Within PBE+D3(BJ), a free-standing 2D crystal of In3GaTe2Se2 in No. 8 (2-layer) is found to have a cleavage energy E_cl of 0.29 J m-2.
Sn2CSi5 in No. 8 was studied in DFT (PBE), where its atomic volume equals 21.1 A^3/atom.
Within DFT (PBE), Sc2AlInN4 in Cmmm is found to have a density of 5.353 g cm⁻³, a mean nearest-neighbor separation of 2.183 Å, a cell length a of 6.326 Å, a lattice constant b of 8.982 Å, a c of 3.142 Å and a mean interatomic distance between scandium and its 6 nearest neighbouring atoms of 2.238 Å.
Ga substituting for Si in Si4GeC3 in P-43m (25% Ga) was studied in DFT (PBE) (remark: doubtful), where its mean distance between the dopant and its 4 nearest neighbours equals 2.166 Å and its ΔV/V (per-atom volumes) equals 2.854 %.
LaSi2TaO8 in No. 119 was studied in MACE-MPA-0 (machine-learned potential), where its compression modulus equals 179 GPa.
Mo_Ta in WC-type tantalum monocarbide in No. 187 (substituted fraction x = 1/18) was studied in MACE-MPA-0 (machine-learned potential), where its ΔE_sub equals 0.23 eV.
Within revPBE+D3(BJ), the (100) surface of In3PAsSb in Imm2 (4.4 Å film) is found to have a calculated direct band gap of 1.117 eV.
Within rev-vdW-DF2, a free-standing 2D crystal of GeBiSbTe4 in No. 160 (1-layer-thick film) (remark: doubtful) is found to have a VBM depth below vacuum of 5.37 eV.
WMo3 in C2/m was studied in DFT (PBEsol), where its density of electronic states g(E) within roughly 0.2 eV on either side of the Fermi level equals 0.559 states/eV per atom.
Within r2SCAN meta-GGA, Ta3SeS3 in No. 8 is found to have a density of electronic states g(E) within roughly 0.4 eV on either side of the Fermi level of 0.414 states/eV per atom.
Within DFT (PBEsol), a free-standing 2D crystal of ordered In0.5Ga0.5Se (remark: doubtful) is found to have an electron affinity χ of 4.39 eV.
A (010)-oriented surface of CoNiSi2 in No. 31 (film thickness 5.1 Å) was studied in r2SCAN meta-GGA, where its density of electronic states g(E) within roughly 0.2 eV on either side of the Fermi level equals 0.850 states/eV per atom.
A (110)-oriented surface of coloradoite (mercuric telluride) (film thickness 13.8 Å) was studied in HSEsol, where its calculated direct band gap equals 0.819 eV. Experiment gives bulk HgTe (zincblende, F-43m) a band gap of 0.0 eV (298 K, zero-gap, direct).
Within DFT (PBEsol), a neutral Ag vacancy (site 2 of 2) in 4H-Ag in P63/mmc (36-atom cell) is found to have an average outward breathing displacement of the defect's nearest neighbours of -0.027 Å and a largest host-atom relaxation distance of 0.031 Å.
Within DFT (PBEsol), a (010)-oriented surface of orthorhombic magnesium germanium nitride (film thickness 10.0 Å) is found to have an electron affinity χ of 3.35 eV.
Within DFT (PBEsol), C_N× in TiHfCN in No. 160 (28-atom supercell) is found to have a density of electronic states g(E) within roughly 0.4 eV on either side of the Fermi level of 0.281 states/eV per atom.
Hf2Zr2TaNbN6 in No. 38 was studied in DFT (PBEsol), where its atomic volume equals 11.2 A^3/atom.
A free-standing 2D crystal of In3GaTe2SeS was studied in PBE+D3(BJ) (remark: doubtful: it includes the strain energy of another functional's geometry), where its enthalpy of mixing from the two-dimensional end members In4Te2SeS and Ga4Te2SeS of the same structure type equals 5.443 meV atom⁻¹.
Within revPBE, a (001)-oriented surface of layered perovskite Sr2VO4 (film thickness 12.8 Å) is found to have a surface formation energy of 0.61 J m-2.
Li2SrNb2O7 in Cmcm was studied in DFT (PBE), where its cell length a equals 18.24 Å, its lattice constant b equals 5.633 Å and its c equals 5.622 Å. Experiment gives it a = 18.007, b = 5.598, c = 5.592 Å (diffraction, on the paper's own axes).
Te_Se× (site 1 of 4) in Mo4S3Se4Te in No. 6 (24-atom cell, μ_i = μ_i(pure element)) was studied in r2SCAN+D3(BJ)-ATM (remark: doubtful: it includes the strain energy of another functional's geometry), where its formation energy E_f equals 0.93 eV.
The (10-10) surface of MoAl5 in P6322 (4.3 Å film) was studied in r2SCAN meta-GGA (remark: doubtful: it includes the strain energy of another functional's geometry), where its surface formation energy equals 1.98 J m-2.
Va_O× (site 5 of 6) in MgZn5O6 in No. 8 (36-atom supercell) was studied in DFT (PBEsol), where its average outward breathing displacement of the defect's nearest neighbours equals -0.163 Å and its largest host-atom relaxation distance equals 0.274 Å.
Within r2SCAN meta-GGA, Va_Ca× in scheelite-type calcium selenate (24-atom supercell) is found to have an average outward breathing displacement of the defect's nearest neighbours of 0.049 Å and a largest host-atom relaxation distance of 0.218 Å.